intermetallic LaZn (#221) by rSCAN → cell volume per atom 26.4 A^3/atom; vs measured: volume = 26.37 Å³/atom (diffraction)
Cu3Au-type ZrIr3 by optB88-vdW → cell volume per atom 15.7 A^3/atom; vs measured: volume = 15.33 Å³/atom (diffraction)
ilmenite sodium metaantimonate (#148) by PET-OMAD-S (machine-learned potential) → cell volume per atom 13.2 A^3/atom; vs measured: volume = 12.92 Å³/atom (diffraction)
antifluorite sodium monosulfide (#225) by r²SCAN → cell volume per atom 22.8 A^3/atom; vs measured: volume = 23.39 Å³/atom (diffraction)